DFT results

Within DFT-PBE, AlBAsSb in R3m is found to have a mean atomic volume of 21.6 Å3/atom.
RhCu2Al3 in Fmm2 (at 2.5 gigapascals) was studied in DFT-r2SCAN, where its lattice constant a equals 4.649 Å, its lattice parameter b equals 9.197 Å, its unit-cell edge length c equals 7.590 Å, its crystal density equals 6.365 g cm⁻³, its mean NN distance equals 2.451 Å and its d_min(Cu–first shell) equals 2.324 Å.
Li2PtF6 (lithium hexafluoroplatinate(IV)) in P42/mnm ((001)-plane biaxial strain: +1%) was studied in DFT-PBEsol (remark: doubtful), where its directional harmonic mean hole mass ⟨1/mh*⟩⁻¹ equals 5.130 m_0.
Within PW91, CoPdCu in P-3m1 is found to have a density of electronic states g(E) within roughly 0.2 eV on either side of the Fermi level of 0.925 states/eV per atom, a spin polarisation near the Fermi level of -61.98 % and a largest local magnetic moment (spin contribution) of 1.774 μ_B.
GaN (gallium mononitride) in P63/mmc was studied in WC (remark: doubtful: it includes the strain energy of another functional's geometry), where its total energy per atom referenced to the wurtzite (B4) structure equals 575.9 meV atom⁻¹.
Within PBE+D4, MgI2 (magnesium diiodide) in R-3m ((0001)-plane biaxial strain: -0.8%) is found to have a strain energy Es of 0.840 meV atom⁻¹ and a mean in-plane stress σ∥ (positive = tensile) of -0.496 GPa.
Within DFT-r2SCAN, InCu7O4 in C2/m (-2% biaxial strain in the (001) plane) is found to have a lattice constant a of 6.228 Å, a lattice parameter b of 5.849 Å, a unit-cell edge length c of 9.398 Å, a crystal density of 6.147 g cm⁻³, a mean NN distance of 1.884 Å and a d_min(Cu–first shell) of 1.819 Å.
As measured, LiF (Fm-3m) has a volume of 8.17 Å³/atom (diffraction). wurtzite lithium fluoride was studied in DFT (LDA), where its mean atomic volume equals 9.7 Å3/atom.